Computed values

rhombohedral CuCoSi₄ [R3̄m], +4.5% (0001) biaxial strain
functional: DFT (PBEsol)
calculated energy band gap: 0.00 eV

trigonal Nb₂Mn₂Cd₂O₉ [P3̄c1]
functional: r2SCAN meta-GGA
maximum atom-resolved spin moment: 4.530 μB

tetragonal MnPtSb [I4̄m2]
functional: AM05
remark: not the ground state; doubtful: it includes the strain energy of another functional's geometry
formation energy: -0.10 eV per atom

trigonal AlInN₂ [P3m1], +1.6% (0001) biaxial strain
functional: CHGNet 0.3.0+D3(BJ) (machine-learned potential)
volume per atom: 13.2 Å³/atom

delta-TiN, uniaxial strain ε = +1% along [001]
functional: PET-OMat-S (machine-learned potential)
remark: without LO-TO splitting
highest phonon wavenumber at q = 0 (without LO–TO splitting): 491 cm-1

rhombohedral CoTaGe₂Si₂ [R3m]
functional: PW91
formation energy: -0.07 eV per atom

Pb2SSe [R-3m], at 4.5 GPa
functional: PBE0
remark: doubtful: the step to a band edge, which was taken from another method's bands, may not hold here
calculated smallest direct gap: 0.984 eV
measured: PbS0.5Se0.5 (alloy, Fm-3m) at ambient pressure: band gap = 0.33 eV (300 K)

In2Se [I4/mmm]
functional: DFT (PBEsol)
remark: doubtful; without LO-TO splitting
highest phonon wavenumber at q = 0 (without LO–TO splitting): 107 cm-1

CoMoRuAu [F-43m], at 2 GPa
functional: PET-OMat-S (machine-learned potential)
volume per atom: 14.7 Å³/atom

tetragonal PtTiSi₂ [P4/mmm], at the lattice parameters of TiNiSi₂
functional: DFT (PBE)
calculated energy band gap: 0.00 eV

rhombohedral YKS₂ [R3̄m], P = 3 GPa
functional: CHGNet 0.3.0+D3(BJ) (machine-learned potential)
volume per atom: 23.8 Å³/atom
measured: YKS2 (R-3m) at ambient pressure: volume = 25.54 Å³/atom (293 K, diffraction)

orthorhombic Ni₂CoB₃ [Amm2]
functional: r2SCAN meta-GGA
formation energy: -0.26 eV per atom